Computed values

γ-magnesium orthogermanate, (110) biaxial strain, ε = -1%
functional: PBEsol
static dielectric constant ε0: 8.2

SrLaGaO4 [I4mm]
functional: PBEsol
static dielectric constant ε0: 32.2
measured: SrLaGaO4 (I4/mmm): static permittivity 22

SnAl2CaO6 [R-3], at a pressure of 3 GPa
functional: PBEsol
static dielectric constant ε0: 8.8

KLaNBr [R3m]
functional: PBEsol
static dielectric constant ε0: 13.2

matlockite-type SrFCl
functional: PBE
static dielectric constant ε0: 9.7
measured: static permittivity 7 (along c)

rubidium hexafluorozirconate [P-3m1]
functional: PBE
static dielectric constant ε0: 10.1

wurtzite magnesium telluride [P6_3mc], (0001)-plane biaxial strain: +1%, cell clamped out of plane
functional: PBE
static dielectric constant ε0: 8.2
measured: unstrained MgTe (β, wurtzite, P63mc): static permittivity 6.1

cesium chloroplatinate [Fm-3m]
functional: PBE
static dielectric constant ε0: 6.1

PbSi2N4 [I-42d]
functional: r2SCAN
static dielectric constant ε0: 15.3

BaFCl [P4/nmm], -1.5% biaxial strain in the (100) plane
functional: PBEsol
static dielectric constant ε0: 8.6

Al3P2As [P3m1], uniaxial strain ε = +0.5% along [0001]
functional: PBEsol
static dielectric constant ε0: 10.9

carbon [Fd-3m], (001) biaxial strain, ε = -0.5%
functional: r2SCAN
static dielectric constant ε0: 5.8
measured: unstrained C (diamond, Fd-3m): static permittivity 5.7 (CVD)

AlInO3 [P6_3/mmc]
functional: PBE
static dielectric constant ε0: 10.7

ordered Mg0.5Zn0.5Te [P3m1]
functional: PBEsol
remark: doubtful
static dielectric constant ε0: 9.7

elpasolite CLYC [Fm-3m]
functional: PBEsol
static dielectric constant ε0: 10.1

NaCl-type strontium telluride, uniaxial strain ∥ [001]: +2.4%, transverse dimensions constant
functional: PBE
static dielectric constant ε0: 12.6

indium germanate [Fd-3m]
functional: PBEsol
static dielectric constant ε0: 20.0

β-germanium nitride
functional: PBEsol
static dielectric constant ε0: 10.2
measured: Ge3N4 (phase not stated): static permittivity 6.5 (film)

Zr2PbBaO6 [Pmm2]
functional: LDA
static dielectric constant ε0: 64.9

NaGe2N3 [Cmc2_1], uniaxial strain ε = -0.75% along [010]
functional: PBE
static dielectric constant ε0: 9.9

ordered AlP0.5As0.5 [R3m], uniaxial strain ∥ [0001]: +3%, transverse dimensions constant
functional: PBE
static dielectric constant ε0: 11.3

ordered Sc0.5In0.5N [P3m1], (0001)-plane biaxial strain: -3%, cell clamped out of plane
functional: revPBE+D3(BJ)-ATM
static dielectric constant ε0: 11.8

CdPbS2 [R-3m]
functional: PBEsol
remark: doubtful
static dielectric constant ε0: 59.0

Sr2HfTiO6 [I4/m]
functional: PBEsol
static dielectric constant ε0: 57.7
measured: SrHf0.5Ti0.5O3 (alloy): static permittivity 62.8 (epitaxial film, grown at 750 °C)

tetragonal BTO [P4mm], [110], [001] shear strain component = +5.4%
functional: PBEsol
static dielectric constant ε0: 47.3
measured: unstrained BaTiO3 (P4mm): static permittivity 1200 (298 K)

CdCl2 [Pnnm], on the lattice of CaCl2
functional: PBEsol
static dielectric constant ε0: 17.2

tetragonal yttrium oxychloride, [001], [100] shear strain component = +3.38%
functional: r2SCAN
static dielectric constant ε0: 16.1

GeSi2O6 [C2], on the lattice of SnSi2O6
functional: PBE
static dielectric constant ε0: 5.1

BaAlSiH [P3m1], +0.5% biaxial strain in the (0001) plane
functional: PBE
remark: doubtful
static dielectric constant ε0: 20.1

SnHfGe2O8 [Cmm2], (001) biaxial strain, ε = +0.75%
functional: PBEsol
static dielectric constant ε0: 18.5

ordered MoSe1.5Te0.5 [P3m1], (0001) biaxial strain, ε = -1%
functional: PBE+D3(BJ)
remark: doubtful
static dielectric constant ε0: 16.5

ordered Na0.25Li0.75H [Pmmm], (100) biaxial strain, ε = -1.5%
functional: PBE
static dielectric constant ε0: 38.0